Calculated properties

## rock-salt SnTe in Fm-3m
vdW-DF2 results
K0: 32 GPa
measured: bulk modulus 37.8 GPa (isotropic average of measured elastic constants)

## antifluorite Na2S in Fm-3m, No. 225
r²SCAN+D4 results
K0: 31 GPa
measured: bulk modulus 49.4 GPa (antifluorite, isothermal, literature value used as model input)

## ceria (CeO2)
r²SCAN+rVV10 results
K0: 197 GPa
measured: bulk modulus 230 GPa (fluorite)

## Fe3Si in Fm-3m
BLYP results
K0: 193 GPa

## monoclinic MnWO4 in P2/c, No. 13
rVV10, under hydrostatic pressure results
K0: 128 GPa
measured: bulk modulus 131 GPa (single crystal, high-pressure single-crystal diffraction of Macavei and Schulz)

## η-carbide-type Ti4Ni2O
DFT-r2SCAN results
K0: 170 GPa

## Y3Ga5O12 in Ia-3d
PET-OMAD, Reuss's bound at 300 K, on a structure that the potential relaxed and DFT didn't results
K0: 159 GPa
measured: bulk modulus 175 GPa (garnet, single crystal, from measured elastic constants, Brillouin scattering)

## rhombohedral perovskite LaAlO3
DFT-r2SCAN results
K0: 202 GPa
measured: bulk modulus 190 GPa

## δ′-LiAl3 in Pm-3m
DFT-PBE results
K0: 64 GPa

## zinc-blende CdSe in F-43m
B3LYP results
K0: 45 GPa
measured: CdSe (wurtzite, P63mc): bulk modulus 53 GPa

## rutile ZnF2
BLYP, Reuss's bound, as under hydrostatic pressure results
K0: 88 GPa
measured: bulk modulus 109.57 GPa (rutile, 298 K, isothermal, Hill average of single-crystal constants, ultrasonic pulse)

## tetragonal In in I4/mmm, No. 139
DFT-PBE results
K0: 36 GPa
measured: bulk modulus 41.1 GPa (300 K)

## orthorhombic PbFeO(BO3) in Pnma, No. 62
HSE06+D3 results
K0: 78 GPa

## nickelphosphide (Ni3P)
BLYP results
K0: 165 GPa
measured: bulk modulus 195 GPa (295 K, synchrotron XRD in a diamond anvil cell with neon)

## hcp Cd
AM05, Reuss's bound, as under hydrostatic pressure results
K0: 47 GPa
measured: bulk modulus 46.7 GPa (hcp)

## antigorite m = 17 (Mg48Si34O85(OH)62)
HSE06+D3 results
K0: 72 GPa

## monoclinic KPb2Cl5 in P2_1/c, No. 14
revPBE+D3 results
remark: it relaxed far from the starting structure
K0: 25 GPa

## trippkeite (CuAs2O4)
r²SCANh, Reuss's bound, as under hydrostatic pressure results
K0: 31 GPa

## orthorhombic MgIn2S4 in Imma, No. 74
RPBE results
K0: 60 GPa

## LiI in Fm-3m
HSEsol results
K0: 22 GPa
measured: bulk modulus 16.8 GPa (piston volume)

## 2H-MoSe2 in P63/mmc
r²SCANh, Reuss's bound, as under hydrostatic pressure results
K0: 18 GPa
measured: bulk modulus 45.7 GPa (2H, high-pressure X-ray diffraction)

## 3C-SiC
BLYP results
K0: 198 GPa
measured: bulk modulus 227 GPa (3C, Raman)

## tetragonal EuIrGe3 in I4mm, No. 107
RPBE results
K0: 85 GPa
measured: bulk modulus 101.4 GPa (powder, synchrotron XRD in neon)

## cubic perovskite RbCaF3
DFT (LDA) results
K0: 64 GPa
measured: bulk modulus 50.33 GPa (cubic perovskite, 298 K, adiabatic, from single-crystal elastic constants, ultrasonic pulse)

## ferroelectric NaNO2
r²SCAN, Reuss's bound, as under hydrostatic pressure results
K0: 29 GPa
measured: bulk modulus 21.9 GPa (single crystal, X-ray diffraction in a diamond anvil cell)

## LiGdF4 in I41/a
PBEsol, Reuss's bound at 300 K, on the crystal relaxed again in that results
K0: 74 GPa
measured: bulk modulus 76 GPa (Birch-Murnaghan fit)

## Ta2AlC MAX phase
LAK results
K0: 206 GPa
measured: bulk modulus 251 GPa (by compression in a diamond-anvil cell)

## colquiriite LiCaAlF6
DFT-PBEsol results
K0: 70 GPa

## B2 RuAl
MS2 results
K0: 222 GPa
measured: bulk modulus 208 GPa (polycrystal, experimental column of Table 8)

## orthorhombic YAlO3
DFT-HSE06 results
K0: 210 GPa
measured: bulk modulus 192 GPa (isothermal equation of state from diffraction to 8.8 GPa)

## orthorhombic FeOCl in Pmmn, No. 59
vdW-DF3-opt2, Reuss's bound, as under hydrostatic pressure results
K0: 31 GPa
measured: bulk modulus 45 GPa (FeOCl type, 6 K, XRD equation of state)

## Ca(OH)2 in P-3m1
PBE0, Reuss's bound, as under hydrostatic pressure results
K0: 22 GPa
measured: bulk modulus 31.6 GPa (single crystal, Brillouin scattering)